Simulation summary

Formula & Space group & experimental value & Functional & Volume [Å3/atom] \\
\hline
CsCl-type AgMg & - & volume = 18.00 Å³/atom (diffraction) & rev-vdW-DF2 & 18.1 \\
RbTiO(PO4) (rubidium titanyl phosphate) & Pna21, orthorhombic & volume = 13.91 Å³/atom (293 K, diffraction) & DFT-PBEsol & 13.9 \\